Compound, Space group, Case, Theory, Result, measured
L12 Ni3Mn, Pm-3m, -0.5% biaxial strain in the (111) plane, DFT-PBE, DOS near EF (about ±0.2 eV) 1.053 states/eV per atom; electron spin polarization in an energy window around EF 11.12 %; largest local magnetic moment (spin contribution) 3.013 μB, "unstrained Ni3Mn (Pm-3m): ordered moment 3.18 μB (for Mn, ordered alloy, average Mn moment)"
TiSTe, -, "2D sheet, -0.75% in-plane uniaxial strain perpendicular to the shortest lattice vector", DFT-PBEsol, length of lattice vector a 3.416 angstrom; b-axis length 6.041 angstrom; nearest-neighbor distance averaged over all atoms 2.514 angstrom; separation of the outermost nuclei along the surface normal 3.777 angstrom; shortest Ti–neighbor distance in the first coordination shell 2.401 angstrom; maximum first-shell Ti–neighbour separation r_max 2.403 angstrom, -
WAsBr, -, "2D sheet, under an in-plane biaxial strain of +1%", rev-vdW-DF2, strain-induced change in total energy 2.196 meV atom⁻¹; avg. in-plane σ2D (tension > 0) 1.128 N/m, -
Ga2AlAs3, P3m1, -1.2% biaxial strain in the (0001) plane, HSE06@PBE, calculated energy gap 1.55 eV, -
ZrSi4C5, "I-4, #82", -, HSE06@PBE, calculated Eg^dir 2.744 eV, -
W2MoO9, Cmmm, -, HSE06@PBE, calculated energy gap 1.85 eV, -
AlCu, "P-1, #2", -, DFT (LDA), DOS near EF (about ±0.2 eV) 0.224 states/eV per atom, -
GaN (gallium nitride), -, -, DFT (LDA), Voigt–Reuss–Hill shear modulus 109.8 GPa; isotropic Young's modulus in the Voigt–Reuss–Hill (VRH) scheme 278.2 GPa; elastic tensor component C11 356.2 GPa; elastic tensor component C12 135.7 GPa; elastic tensor component C13 100.4 GPa, "shear modulus 123 GPa (isotropic average of measured elastic constants), Young's modulus 295 GPa (nanoindentation), C11 374 GPa (wurtzite), C12 145 GPa (wurtzite), C13 106 GPa (single crystal, 300 K)"